According to r²SCAN, YbZnSn (P6<sub>3</sub>mc, #186) has a volume per atom of 22.8 Å^3/atom. Experimentally, YbZnSn (P63mc) has a volume of 23.32 Å³/atom (diffraction).